Task: estimate the DFT-PBEsol result for S [Pm-3m].
Answer: volume 16.3 A^3/atom
Experiment gives S (Fddd) a volume of 25.78 Å³/atom (diffraction).

Task: estimate the DFT-PBE result for Pt5InP [P4/mmm].
Answer: unit-cell parameter a 3.995 Å, c-axis length 7.077 Å, ρ_calc 16.48 g cm⁻³ and average nearest-neighbor distance 2.561 Å
In experiments on it, a = 3.95, c = 6.981 Å (powder, Rietveld refinement).

Q: What does DFT-PBE give for TiNbN2 [P4/mmm] (+0.8% uniaxial strain along [001]) (remark: doubtful: the k-mesh, or the interpolation on it, may be too coarse)?
A: The density of states within about 0.2 eV of the Fermi energy is 0.493 states/eV per atom and the Fermi velocity averaged over the Fermi surface is 7.279 10⁵ m/s.

Task: estimate the DFT-PBEsol result for HfWB [P3m1] (constrained to the HfWC lattice).
Answer: second-order elastic constant C13 155.7 GPa, second-order elastic constant C33 431.7 GPa, second-order elastic constant C44 38.81 GPa, isotropic Poisson ratio (VRH) 0.381, aggregate compressional wave velocity VP 4.667 km s⁻¹ and vt (polycrystal) 2.049 km s⁻¹